Computed values

compound & symmetry & theory & remark & result & observed \\
\hline
In2SbP & I-42d & HSE06 hybrid DFT & - & calculated direct band gap 0.76 eV; calculated band gap including spin-orbit coupling 0.64 eV & - \\
AuLa$_{15}$O$_{24}$ & P-1, No. 2 & HSE06 hybrid DFT & - & calculated direct band gap 3.59 eV; calculated band gap including spin-orbit coupling 3.56 eV & - \\
H$_4$O$_4$Ti & Fdd2, No. 43 & r2SCAN+U+rVV10 & - & calculated direct band gap 3.63 eV & - \\
AlCsTe$_2$ & I4/mcm, No. 140 & HSE06+D3 & - & calculated direct band gap 3.02 eV; crystal density 5.01 g/cm3 & - \\
Mg13Zn4O17 & I4/m & HSE06 hybrid DFT & - & calculated direct band gap 5.14 eV; crystal density 4.41 g/cm3; ΔE vs. competing phases 28 meV atom⁻¹ & - \\
Cd$_2$P$_2$SeSr$_2$ & R-3m, No. 166 & HSE06 hybrid DFT & - & calculated direct band gap 1.86 eV & - \\
Cd$_2$Se$_3$Zn & Imm2, No. 44 & HSE06 hybrid DFT & - & calculated direct band gap 1.71 eV; calculated band gap including spin-orbit coupling 1.59 eV & Cd2Se3Zn (alloy, P63mc): band gap = 1.99 eV (295 K, photoluminescence) \\
Te$_3$Y$_2$ & Fddd, No. 70 & HSE06 hybrid DFT & - & calculated direct band gap 1.17 eV; calculated band gap including spin-orbit coupling 0.85 eV & - \\
CaI$_4$LiNa & P4$_1$22, No. 91 & HSE06 hybrid DFT & - & calculated direct band gap 5.02 eV & - \\
MgNbO$_3$ & P-3c1, No. 165 & HSE06 hybrid DFT & - & calculated direct band gap 2.37 eV; calculated band gap including spin-orbit coupling 2.29 eV & - \\
B$_2$MgO$_{24}$Si$_{10}$ & Cm, No. 8 & HSE06 hybrid DFT & - & calculated direct band gap 6.85 eV & - \\
Ag$_3$NbSe$_4$ & P-43m, No. 215 & HSE06 hybrid DFT & - & calculated direct band gap 2.57 eV; calculated band gap including spin-orbit coupling 2.14 eV & - \\
InGaZrSn4O13 & C2/m & HSE06 hybrid DFT & - & calculated direct band gap 3.35 eV; crystal density 6.35 g/cm3 & - \\
FIrN$_6$ & Pnma, No. 62 & HSE06 hybrid DFT & - & calculated direct band gap 1.44 eV & - \\
AlGaMgN$_4$Sn & P-42$_1$c, No. 114 & HSE06 hybrid DFT & - & calculated direct band gap 1.90 eV & - \\
TiW2O6 & P21/c & HSE06 hybrid DFT & - & calculated direct band gap 1.05 eV; calculated band gap including spin-orbit coupling 0.85 eV & - \\
LiIn5Se4S4 & F-43m & r2SCANh & - & calculated direct band gap 1.08 eV; crystal density 5.10 g/cm3; ΔE vs. competing phases 33 meV atom⁻¹ & - \\
Al$_6$C$_8$Mg$_3$Si$_2$ & P2$_1$/c, No. 14 & HSE06 hybrid DFT & - & calculated direct band gap 2.86 eV & - \\
Al$_2$CdCsGa$_3$Se$_9$Te$_3$Zn$_3$ & P1, No. 1 & HSE06 hybrid DFT & - & calculated direct band gap 2.72 eV; calculated band gap including spin-orbit coupling 2.57 eV & - \\
AlWO3(OH)3 & P63 & HSE06 hybrid DFT & - & calculated direct band gap 5.38 eV & - \\
NaNbO$_3$ & P2$_1$2$_1$2$_1$, No. 19 & HSE06+D3 & - & calculated direct band gap 3.79 eV; calculated band gap including spin-orbit coupling 3.78 eV; crystal density 4.78 g/cm3; ΔE vs. competing phases -49 meV atom⁻¹ & NaNbO3 (Pbcm): smallest direct gap = 4.45 eV (295 K, spectroscopic ellipsometry); NaNbO3 (orthorhombic, Pbcm): density = 4.55 g/cm³; NaNbO3 (perovskite, Pbcm): band gap = 3.3 eV \\
monoclinic O$_3$Pm$_2$ & - & HSE06 hybrid DFT & 4f levels left out & calculated direct band gap 5.33 eV & - \\
In$_8$S$_7$Se$_{15}$W$_7$ & R3, No. 146 & r2SCANh & - & calculated direct band gap 1.12 eV; calculated band gap including spin-orbit coupling 1.00 eV; crystal density 6.19 g/cm3; ΔE vs. competing phases 21 meV atom⁻¹ & - \\
BCd$_2$O$_5$Tl & P2/m, No. 10 & HSE06 hybrid DFT & - & calculated direct band gap 1.79 eV; calculated band gap including spin-orbit coupling 1.79 eV & - \\